First-principles data

- iron cobalt boride (FeCoB<sub>2</sub>) [Pmc2<sub>1</sub>], (010)-oriented surface, 7.9 Å film: DFT (PBE) calculated band gap 0.00 eV
- α-PtO2 [P-3m1], sheet, 1 layer: HSE06@PBE calculated band gap 3.28 eV [experiment: PtO2 (P-3m1): band gap 1.8 eV (nanostructure, quoted from Jin et al.)]
- orthorhombic NiGe [Pnma], (110) surface, 8.7 Å film: DFT (PBEsol) calculated band gap 0.00 eV
- CdAl2HfO6 [P-3m1], (11-20) surface, 5.1 Å film: HSE06@PBE calculated band gap 3.98 eV
- zinc-blende SiGe: GFN1-xTB (tight binding) calculated band gap 0.34 eV [experiment: Si0.5Ge0.5 (alloy, amorphous): optical gap 1.43 eV (film, hydrogenated a-Si,Ge:H, about 50 at.% Ge, magnetron sputtered, Tauc plot)]
- tungsten rhenium sulfide (WReS<sub>4</sub>) [Cm], 2D sheet, 2 layers: DFT (PBEsol) calculated band gap 0.00 eV
- wurtzite AlN [P63mc], (10-10) surface, 13.5 Å film: HSE06@PBE calculated band gap 3.97 eV [experiment: bulk AlN (wurtzite, P63mc): band gap 6.2 eV (300 K, direct)]
- (0001) ilmenite-type lithium niobate surface [R-3], 18.9 Å film: DFT (LDA) calculated band gap 3.93 eV [experiment: bulk LiNbO3 (trigonal, R3c): band gap 4.0 eV]